Within hybrid DFT (HSE06), S4 Se1 Sn5 (space group I4/mmm) is found to have a computed electronic band gap of 0.00 eV. Experimentally, SnS0.8Se0.2 (alloy, orthorhombic, Pnma) has a smallest direct gap of 1.2 eV (film, UV-Vis transmission).

Within r2SCAN with spin–orbit coupling, In2 Mg2 S5 (space group R3m) is found to have a magnitude of the valence-band spin splitting of 3 meV and a spin splitting of the conduction band of 0.00 meV.

BaPb(CO3)2 (space group C2/c) was studied in hybrid DFT (HSE06), where its computed electronic band gap equals 5.90 eV.

Ga3 Pt2 Y2 (space group C2/m) was studied in DFT (r2SCAN), where its density of electronic states at εF equals 0.56 per eV per atom.

Cu1 In5 La1 (space group P4/mmm) was studied in DFT (r2SCAN), where its single-crystal elastic constant C11 equals 94.9 GPa, its single-crystal elastic constant C12 equals 33.2 GPa, its single-crystal elastic constant C13 equals 44.4 GPa, its single-crystal elastic constant C33 equals 101 GPa, its single-crystal elastic constant C44 equals 15.6 GPa and its single-crystal elastic constant C66 equals 35.8 GPa.

Within DFT (r2SCAN), LaAu7Ga5 (space group Imm2) is found to have a dNN(Au–Ga) of 2.64 Å and a dNN(La–Au) of 2.99 Å.

Within r2SCAN+rVV10, Al1 Bi1 Cl4 Te1 (space group I4̄) is found to have a tellurium 5p occupation number per atom of 4.1, an occupied Te 5p band center relative to the valence band maximum of -1.23 eV, a chlorine 3p occupation number per atom of 5.5 and an occupied Cl 3p band center relative to the valence band maximum of -2.44 eV.

Cr1 In1 Ti2 (space group P4/mmm) was studied in DFT (r2SCAN), where its dNN(Ti–Cr) equals 2.63 Å and its dNN(Ti–In) equals 2.94 Å.

Within DFT (r2SCAN), F6 K2 Ti1 (space group P3̄m1) is found to have an E_above_hull of 0.0 meV/atom, a cohesion energy of 4.83 eV per atom and a volumetric mass density of 3.08 g/cm3. Experimentally, F6 K2 Ti1 (P-3m1) has a density of 3.012 g/cm³ (relative density).

Within r2SCAN+U, Br6 Np1 Tl3 (space group P2₁/c) is found to have an onset of opposite-spin states below the top of the valence band of 1.08 eV and a spin splitting between the conduction band edges of 0.23 eV.

Within r2SCAN+U+rVV10 shifted to the HSE06 gap, I6 Mn1 Rb2 Sn1 (space group R3̄) is found to have a computed E_onset − Eg of 0.25 eV, a direct-transition absorption onset at α = 10 × 10⁴ cm⁻¹ of 2.90 eV, a direct-transition absorption coefficient α(589 nm) of 0.00 per μm and an ideal solar cell efficiency for a 0.5 μm thick absorber with direct absorption only of 8.9 %.

Na3Bi2ScS6 (space group C2/m) was studied in DFT (r2SCAN), where its valence-band hole effective mass at an angle of 2° to a equals 0.30 m₀, its hole effective mass along the b axis equals 0.73 m₀ and its hole effective mass at 2° from the normal to the ab plane equals 2.2 m₀.